1. Be4HfZr (C2/m): OFR2 (remark: doubtful: it includes the strain energy of another functional's geometry) energy of mixing ΔE_mix (reference states: Be2Hf and Be2Zr, both in space group P6/mmm) 0.957 meV per atom
2. La2Ni2SbP (P-6m2), neutral Sb-on-P antisite, 24-atom cell: r2SCAN mean outward relaxation of the nearest neighbours around the defect 0.167 Å, largest atomic shift in the host crystal 0.167 Å
3. Sr2Pt4Ga3Sb (P-4m2), neutral antimony-on-gallium antisite defect (4-fold site), 30 atoms/cell: r2SCAN DOS near E_F (about ±0.4 eV) 0.378 states/eV per atom
4. scheelite-type scandium vanadate, indium substitutional on scandium, 1 in every 4 substituted: PBEsol substitution energy E_sub 5.32 eV
5. Co4Ni (I4/m): optB88-vdW+SOC calculated bandgap 0.00 eV
6. NiSiP2 (P3m1): r2SCAN DOS near E_F (about ±0.4 eV) 0.357 states/eV per atom
7. GeSi4C2 (Cm), As substituting for Si (site 5 of 8), 1 in 24: r2SCAN+SOC (remark: doubtful: it includes the strain energy of another functional's geometry) substitution energy E_sub 0.10 eV
8. CaCu4Zn4, thin film exposing the (101) face, film thickness ~11 Å, plane indexed on the ordered lattice, Au replacing the outermost Cu atoms: HSE06 work function φ 4.17 eV
9. ordered Sn0.5Si3.5Ge3C (Imm2), neutral silicon-on-germanium antisite defect (site 1 of 3), vs. pure elements, 32 atoms/cell: SevenNet-0 (machine-learned potential) (remark: doubtful: it relaxed to a cell whose proportions differ from the given one's by over 8%) defect formation enthalpy ΔH_f 0.04 eV
10. TaPt4 (I4/m), (100) surface, film thickness 12.5 Å: EAM (force field) surface energy σ 2.34 J m⁻²
11. TaMo2CN2 (P-6m2), (11-20) surface, film thickness 8.7 Å: HSE06 (remark: doubtful: it includes the strain energy of another functional's geometry) surface energy σ 3.18 J m⁻²
12. TlHF2 (C2/m): HSE06 (remark: doubtful) harmonic mean of the directional hole effective masses 2.814 m₀
13. MgAl2Se4 (I-42m), tellurium substitutional on selenium, 1 in every 20 substituted: LDA (remark: doubtful: it includes the strain energy of another functional's geometry) substitution energy E_sub 0.88 eV
14. copper(II) bromide (C2/m): LDA (remark: doubtful: it relaxed to a cell whose proportions differ from the given one's by over 8%) average volume per atom 21.8 Å³ per atom [measured: volume 25.58 Å³/atom (293 K, diffraction)]
15. CuO2Br (R-3m), (11-20) surface, film thickness 4.7 Å: r2SCAN DOS near E_F (about ±0.2 eV) 0.583 states/eV per atom, near-E_F spin polarization -3.83 %, largest local magnetic moment (spin contribution) 0.599 μB
16. epsilon-indium monoselenide, lead substitutional on selenium (site 1 of 2), doped with 25% lead: LDA calculated energy separation between the highest filled and lowest empty states 0.000 eV
17. Ta2Ru3 (I4/mmm), neutral vacant tantalum site, supercell size: 25 atoms, chemical potential limit: Ru-rich: PBEsol defect formation enthalpy ΔH_f 2.44 eV
18. Zr5SnGe2 (Fmmm), aluminum substitutional on tin, 1 in every 4 substituted: PET-MAD-S 1.6 (machine-learned potential) substitution energy E_sub 0.78 eV
19. MgMnHfSe4 (Imma), neutral hafnium-on-manganese antisite defect, 28 atoms/cell: r2SCAN DOS near E_F (about ±0.4 eV) 0.278 states/eV per atom, near-E_F spin polarization -4.01 %, net spin magnetisation per cell 5.032 μB, largest local magnetic moment (spin contribution) 4.360 μB
20. PdAu2Sn2Sb2 (C2/m), (110) surface, film thickness 11.9 Å: HISS+SOC work function φ 4.61 eV
21. Fr2AgAuCl6 (I4/mmm), (100) surface, film thickness 10.9 Å: PET-MAD-S 1.6 (machine-learned potential) surface energy σ 0.26 J m⁻²
22. AuSbTe (C2/c), (110) surface, film thickness 12.6 Å: PET-OMAD-S (machine-learned potential) surface energy σ 0.29 J m⁻²
23. Na2LiAu3 (P63/mmc), magnesium substitutional on sodium, 1 in every 12 substituted: PBEsol substitution energy E_sub -0.13 eV
24. ordered ZnS0.5Se0.25Te0.25 (Pm), arsenic substitutional on sulfur (site 1 of 2), biaxial ε_∥ = -2.4% in (001) ∥ {10-10}_hex of the parent lattice, 1 of every 8: PBEsol substitution energy E_sub 1.97 eV
25. HfZrCN (I-4m2), phosphorus substitutional on carbon, 1 in every 8 substituted: r2SCAN substitution energy E_sub 1.45 eV
26. Mn4FeNi5 (P4/mmm): PET-OMat-S (machine-learned potential) bulk modulus B_0 150 GPa
27. ZnSe (Pmmn): HSE06 calculated E_g (direct) 2.425 eV [measured: ZnSe (F-43m): band gap 2.7 eV (p-type)]
28. Sn6SiO8 (I-4m2), platinum substitutional on tin, 1 in every 12 substituted: SG4 calculated widest DOS gap near the Fermi level E_F 0.339 eV, calculated energy separation between the highest filled and lowest empty states 0.000 eV
29. La2Au4Ga3Si (P-4m2), neutral silicon-on-gallium antisite defect (4-fold site), vs. pure elements, 30 atoms/cell: r2SCAN defect formation enthalpy ΔH_f 0.33 eV
30. Ti2Ni2GaBi (I-42d): PBEsol formation energy -0.45 eV atom⁻¹
31. YNiCuSi2 (I-4m2), neutral vacant silicon site, vs. pure elements, 25 atoms/cell: LDA (remark: doubtful: it includes the strain energy of another functional's geometry) defect formation enthalpy ΔH_f 3.20 eV
32. Hf2ZrSnS8 (C2/m), atomically thin sheet, thickness of 2 layers: BEEF-vdW harmonic mean of the directional hole effective masses 0.377 m₀